Be2(BH4)F3 (P21), start: r²SCAN by G0W0 from r²SCAN → min. Eg^dir (G0W0, r2SCAN start) 10.75 eV, direct QP gap minus fundamental QP gap (G_0W_0 from r2SCAN) 0.02 eV
Cs2CeCl6 (Fm-3m) by DFT-PBE → calculated direct band gap 1.76 eV
HfTaGaC (P6_3mc) by DFT-PBE → magnetic moment 0.00 μB per atom
LiSrSb (Pnma) by diffusion Monte Carlo on cohesion (with LDA's fixed nodes) → E_coh (DMC) 3.12 eV atom⁻¹
TmAgPb (P-62m) by DFT-r2SCAN (remark: 4f moments left out) → magnetic moment 0.00 μB per atom
Tl3CrO4 (P2_1), bands: r2scan by DFT-r2SCAN → bandwidth W of the frontier d states 0.44 eV, maximum hopping amplitude t_max of the frontier d bands 0.055 eV, dimension of the network formed by the dominant hoppings tij 1, variation in orbital energy among the frontier d orbitals 0.03 eV
FeAuSeI (I212121) by DFT-PBE → calculated density 6.63 g/cm3, energy above the lowest-energy combination of other phases 206 meV atom⁻¹, cohesion energy 2.97 eV atom⁻¹, N(EF) 1.42 per eV per atom
Hg2MnF6 (I4/m) by r²SCAN+U → formation energy from the elements -1.92 eV atom⁻¹
RbBiO3 (Cmmm) by r²SCAN+rVV10 → formation energy from the elements -1.27 eV atom⁻¹
ZrCuSiAs-type LaZnAsO (P4/nmm) by DFT-r2SCAN → calculated density 6.43 g/cm3, energy above the lowest-energy combination of other phases -130 meV atom⁻¹, cohesion energy 4.86 eV atom⁻¹
Ba2CrO4 (C2/m) by r²SCAN+U → mean atomic volume 17.1 Å^3/atom; vs experiment: Ba2CrO4 (Pna21): volume = 16.76 Å³/atom (diffraction)
Li9SbAs2 (I4/mmm) by DD-r²SCANH with spin-orbit coupling → Eg^dir − Eg (DD-r2SCANH) 0.39 eV
KMnHO (Pca21) by DFT-HSE06 → calculated energy band gap 3.46 eV
TlAuTe3 (C2/c) by DD-r²SCANH with spin-orbit coupling → calculated energy band gap 0.81 eV
Os4Be2Si3 (I4/mmm) by DFT-r2SCAN → calculated density 13.43 g/cm3, energy above the lowest-energy combination of other phases 139 meV atom⁻¹, cohesion energy 6.30 eV atom⁻¹, N(EF) 0.40 per eV per atom
laffittite (AgHgAsS3) by DFT-HSE06 → calculated direct band gap 2.16 eV; vs experiment: optical gap = 1.9 eV (at an unstated temperature)